DFT results

According to CHGNet 0.3.0 (machine-learned potential), trigonal MgCuO₂ (#156) (remark: without LO-TO splitting) has a highest optical phonon frequency at Γ of 480 cm⁻¹.
At the GGA-PBEsol level, orthorhombic NiSi (#59) (-2.25% strain applied along the [100] axis) (remark: without LO-TO splitting) shows a highest optical phonon frequency at Γ of 412 cm⁻¹. When NiSi (Pnma) is measured, the highest zone-centre phonon is 398 cm⁻¹ (film, Raman scattering at room temperature).
According to GGA-PBEsol, cubic SrTiO3 (Pm-3m) (+1.5% uniaxial strain along [111]) (remark: without LO-TO splitting) has a highest optical phonon frequency at Γ of 534 cm⁻¹. As measured, unstrained SrTiO3 (cubic perovskite, Pm-3m) has a highest zone-centre phonon of 546.1 cm⁻¹ (single crystal, 300 K, FTIR reflectivity).
At the r²SCAN level, orthorhombic BaPbSn₂O₆ (#38) ((001) in-plane biaxial strain of +0.5%) (remark: without LO-TO splitting) shows a highest optical phonon frequency at Γ of 685 cm⁻¹.
According to GGA-PBEsol, trigonal AlNO₄ (#154) (remark: without LO-TO splitting) has a highest optical phonon frequency at Γ of 1047 cm⁻¹.
At the PBE+D3(BJ) level, 4H-SnS₂ (remark: without LO-TO splitting) shows a highest optical phonon frequency at Γ of 352 cm⁻¹. Experiment gives SnS2 (P-3m1) a highest zone-centre phonon of 339 cm⁻¹ (single crystal, room-temperature far-infrared reflectivity).
At the GFN1-xTB (tight binding) level, hexagonal WTiSe₄ (#187) (remark: doubtful: it relaxed to a cell whose proportions differ from the given one's by over 8%; without LO-TO splitting) shows a highest optical phonon frequency at Γ of 294 cm⁻¹.
According to GGA-PBE, hexagonal NaSrP (#189) ((0001) in-plane biaxial strain of -1%) (remark: without LO-TO splitting) has a highest optical phonon frequency at Γ of 239 cm⁻¹.
At the GGA-PBEsol level, cubic CoTi (#221) (at 6 GPa) (remark: doubtful; without LO-TO splitting) shows a highest optical phonon frequency at Γ of 243 cm⁻¹.
According to EAM (force field), hcp Ag (#194) ((0001) in-plane biaxial strain of -1.2%) (remark: without LO-TO splitting) has a highest optical phonon frequency at Γ of 170 cm⁻¹.
According to GGA-PBEsol, yuanjiangite (AuSn) (+1.5% shear, axes [0001] and [112̄0]) (remark: without LO-TO splitting) has a highest optical phonon frequency at Γ of 162 cm⁻¹.
At the GGA-PBEsol level, cubic TaCu (#221) (remark: without LO-TO splitting) shows a highest optical phonon frequency at Γ of 152 cm⁻¹.